DFT results

Cu2 La1 Si2 (space group I4/mmm, tetragonal) | DFT-PBEsol | average volume per atom: 17 Å³ per atom
C (space group R$\bar{3}$m, rhombohedral), (0001) biaxial strain, ε = +2.4% | rev-vdW-DF2 | average volume per atom: 10 Å³ per atom; vs experiment: unstrained C (Fd-3m): volume 5.67 Å³/atom (323 K, diffraction)
ordered Ta$_{0.5}$Nb$_{0.5}$Co$_{2}$ (space group R$\bar{3}$m, rhombohedral), (0001) biaxial strain, ε = +1.5% | DFT-PBEsol | average volume per atom: 12 Å³ per atom
ordered In$_{0.2}$Ga$_{0.8}$N (space group I$\bar{4}$m2, tetragonal) | PBE+D3 | average volume per atom: 12 Å³ per atom
As4 Cd1 Ge1 P2 (space group P$\bar{6}$m2, hexagonal), external pressure of 6 GPa | PBE+D3(BJ) | average volume per atom: 18 Å³ per atom
ordered Ge$_{0.5}$Si$_{0.5}$O$_{2}$ (space group F$\bar{4}$3m, cubic) | PBEsol+U | average volume per atom: 19 Å³ per atom
14H-SiC (space group P3m1, trigonal), (0001) biaxial strain, ε = -1.6% | MACE-MPA-0 (machine-learned potential) | average volume per atom: 10 Å³ per atom; vs experiment: unstrained SiC (P3m1): volume 10.35 Å³/atom (diffraction)
C1 Sc2 (space group P$\bar{3}$m1, trigonal) | PET-OMAD-S (machine-learned potential) | average volume per atom: 18 Å³ per atom
ordered Mg$_{0.2}$Zn$_{0.8}$S$_{0.8}$Se$_{0.2}$ (space group R3m, rhombohedral) | DFT-PBEsol | average volume per atom: 20 Å³ per atom
SrCd (space group Pm-3m) | r2SCAN+D3(BJ) | average volume per atom: 32 Å³ per atom; vs experiment: volume 32.07 Å³/atom (diffraction)
MgCdZnO3 (space group P3m1), +0.5% biaxial strain in the (0001) plane | MACE-MPA-0 (machine-learned potential) | average volume per atom: 14 Å³ per atom
ordered Mg$_{0.2}$Hg$_{0.2}$Zn$_{0.6}$Te (space group R3m, rhombohedral) | PBE+D3 | average volume per atom: 31 Å³ per atom
Ga2S2Te (space group I41md) | rev-vdW-DF2 | average volume per atom: 26 Å³ per atom
γ-CuBr (space group F$\bar{4}$3m, cubic), initially cubic ZB | PET-MAD-S 1.6+D3(BJ) (machine-learned potential) | average volume per atom: 22 Å³ per atom; vs experiment: volume 23.09 Å³/atom (diffraction)
ordered Pt$_{2}$Ge$_{0.5}$Si$_{0.5}$ (space group P$\bar{6}$m2, hexagonal) | PET-MAD-S 1.6 (machine-learned potential) (remark: doubtful: it relaxed to a cell whose proportions differ from the given one's by over 8%) | average volume per atom: 15 Å³ per atom
face-centered cubic Ir, (111) biaxial strain, ε = +1.5% | MEAM (force field) | average volume per atom: 14 Å³ per atom; vs experiment: unstrained Ir (Fm-3m): volume 14.15 Å³/atom (diffraction)
1T-RhTe2 (space group P-3m1), -1.2% biaxial strain in the (0001) plane | DFT-PBEsol | average volume per atom: 23 Å³ per atom; vs experiment: unstrained RhTe2 (Pa-3): volume 22.27 Å³/atom (diffraction)
Ca2 Ge2 Mg1 Pb1 (space group P$\bar{4}$m2, tetragonal), P$\bar{4}$m2 ordered phase, 33% dissimilar pairs | DFT-PBE | average volume per atom: 29 Å³ per atom
O2 Zr1 (space group P4$_{2}$/nmc, tetragonal), (001) biaxial strain, ε = +2.4% | DFT-PBEsol | average volume per atom: 12 Å³ per atom; vs experiment: unstrained O2 Zr1 (P42/nmc): volume 11.16 Å³/atom (diffraction)
ordered Zr$_{0.5}$Ti$_{0.5}$Se$_{2}$ (space group P2/m, monoclinic), (100) biaxial strain, ε = +1.5% | PBE+D3(BJ) | average volume per atom: 23 Å³ per atom; vs experiment: unstrained Zr0.5Ti0.5Se2 (P2/m): volume 23.13 Å³/atom (diffraction)
Ir1 S4 V1 (space group P2$_{1}$/c, monoclinic), external pressure of 5 GPa | DFT-PBE | average volume per atom: 15 Å³ per atom
Hf1 S1 Se1 (space group P3m1, trigonal) | optB88-vdW | average volume per atom: 24 Å³ per atom
O1 Pb3 Si1 (space group Pm$\bar{3}$m, cubic) | DFT-PBE | average volume per atom: 25 Å³ per atom
ScAlN2 (space group I41/amd) | RPBE | average volume per atom: 10 Å³ per atom